Simulation summary

crystal	symmetry	system	experiment	method	result
BePbSTe	R3m	+2.4% uniaxial strain along [11-20]	-	rev-vdW-DF2	average electron speed at the Fermi level 10.53 10⁵ m/s; strain energy 0.440 meV atom⁻¹; σ (uniaxial, tension positive) 0.273 GPa
NaVTiO4	Pnma	-	-	r2SCAN meta-GGA	net spin moment 0.29 μ_B/atom
InGa2N3	I-4m2	-	-	DFT-LDA	electron band mass 0.09 m_0
matlockite PbFCl	-	-	band gap 5.2 eV (single crystal, reflection spectroscopy)	HSE06@PBE	computed energy band gap 4.45 eV
VNbS4	P21/c	-	-	GGA-PBEsol	formation energy per atom -0.91 eV atom⁻¹
CrN	I4/mmm	shear strain of +3.6% between the [100] and [001] directions	-	GGA-PBEsol	net spin moment 0.00 μ_B/atom
TaIr3O8	Cmmm	-	-	HSE06 hybrid DFT	computed energy band gap 0.00 eV
EuScMn4P4	P2/m	+1.6% [010] uniaxial strain	-	SevenNet-0 (machine-learned potential)	strain energy 1.344 meV atom⁻¹; σ (uniaxial, tension positive) 1.691 GPa